DFT results

Au1 Pd1 Sn8 (C222) by MACE-MPA-0 (machine-learned potential) (remark: without LO-TO splitting) => highest Γ-point phonon frequency 138 1/cm
Mo3 S8 W1 (P6̄m2), -2.4% biaxial strain in the (0001) plane, other dimensions held by GFN1-xTB (tight binding) (remark: doubtful: it relaxed to a cell whose proportions differ from the given one's by over 8%; without LO-TO splitting) => highest Γ-point phonon frequency 461 1/cm
Al1 Ga5 P6 (C222), +1.2% biaxial strain in the (001) plane by r2SCAN meta-GGA (remark: without LO-TO splitting) => highest Γ-point phonon frequency 441 1/cm
Al1 Ga2 In1 P4 (Amm2), -2% biaxial strain in the (100) plane by GGA-PBEsol (remark: without LO-TO splitting) => highest Γ-point phonon frequency 431 1/cm
Cd4 S2 Se1 Te1 (P3m1) by SevenNet-0+D3(BJ) (machine-learned potential) (remark: without LO-TO splitting) => highest Γ-point phonon frequency 271 1/cm
zirconium germanate (P4̄m2) by PW91 (remark: without LO-TO splitting) => highest Γ-point phonon frequency 681 1/cm; vs expt.: ZrGeO4 (I41/a): highest zone-centre phonon 802 cm⁻¹ (powder, Raman spectroscopy)
InGaAsSb (R3m), +2.4% biaxial strain in the (0001) plane by MACE-MPA-0 (machine-learned potential) (remark: without LO-TO splitting) => highest Γ-point phonon frequency 199 1/cm
cadmium sulfide (P6₃mc), on the lattice of CdSe by SevenNet-l3i5 (machine-learned potential) (remark: without LO-TO splitting) => highest Γ-point phonon frequency 234 1/cm; vs expt.: CdS (F-43m): highest zone-centre phonon 246 cm⁻¹ (film, 4.1 nm, 100 K, in situ resonant Raman)
Mo2 S2 Se1 Te1 (P3m1), -2% uniaxial strain along [0001] by PET-MAD-S 1.6+D3(BJ) (machine-learned potential) (remark: without LO-TO splitting) => highest Γ-point phonon frequency 433 1/cm
CuGaSSe (Cc) by PET-OMat-S (machine-learned potential) (remark: without LO-TO splitting) => highest Γ-point phonon frequency 318 1/cm
Ga (Cmce), -0.5% biaxial strain in the (100) plane by GGA-PBEsol (remark: doubtful: the k-mesh, or the interpolation on it, may be too coarse; without LO-TO splitting) => highest Γ-point phonon frequency 240 1/cm; vs expt.: unstrained Ga (Cmce): highest zone-centre phonon 246 cm⁻¹ (Raman scattering)
Pb4 S3 Se1 (R3̄m), -1.6% uniaxial strain along [0001] by GGA-PBE (remark: without LO-TO splitting) => highest Γ-point phonon frequency 222 1/cm
wurtzite InP (P63mc), at 1 GPa by GFN1-xTB (tight binding) (remark: without LO-TO splitting) => highest Γ-point phonon frequency 344 1/cm; vs expt.: InP (zinc blende (B3), F-43m) at ambient pressure: highest zone-centre phonon 306.9 cm⁻¹ (confocal micro-Raman)
Cd1 Te2 Zn1 (P4̄m2), -1% uniaxial strain along [100] by GGA-PBEsol (remark: without LO-TO splitting) => highest Γ-point phonon frequency 174 1/cm
Au2 Li1 (P3̄m1) by PET-OMAD-S (machine-learned potential) (remark: without LO-TO splitting) => highest Γ-point phonon frequency 421 1/cm
InTe (P63/mmc), +0.75% uniaxial strain along [11-20] by r2SCAN+rVV10 (remark: without LO-TO splitting) => highest Γ-point phonon frequency 206 1/cm
Br3 Cs2 Na1 (P3̄m1) by PET-MAD-S 1.6 (machine-learned potential) (remark: without LO-TO splitting) => highest Γ-point phonon frequency 157 1/cm
As1 Nb2 P1 (Imm2), -1% biaxial strain in the (001) plane by PET-OMAD-S (machine-learned potential) (remark: without LO-TO splitting) => highest Γ-point phonon frequency 368 1/cm
rubidium hydroxide (Cmcm), -1% biaxial strain in the (001) plane by GGA-PBE (remark: without LO-TO splitting) => highest Γ-point phonon frequency 3706 1/cm
Ba3 Bi1 Ca3 In1 O2 (P4̄m2) by GGA-PBE (remark: without LO-TO splitting) => highest Γ-point phonon frequency 345 1/cm
As1 Na2 O6 Ta1 (R3̄) by GGA-PBE (remark: without LO-TO splitting) => highest Γ-point phonon frequency 873 1/cm
Hf2 Ni1 Si4 Ti1 (Pm) by PET-OMat-S (machine-learned potential) (remark: without LO-TO splitting) => highest Γ-point phonon frequency 443 1/cm
Ag1 B1 Mg1 O3 (P6₃/mmc) by GGA-PBEsol (remark: without LO-TO splitting) => highest Γ-point phonon frequency 1221 1/cm
manganese selenide (P6₃/mmc) by DFT-LDA (remark: not the ground state; without LO-TO splitting) => highest Γ-point phonon frequency 220 1/cm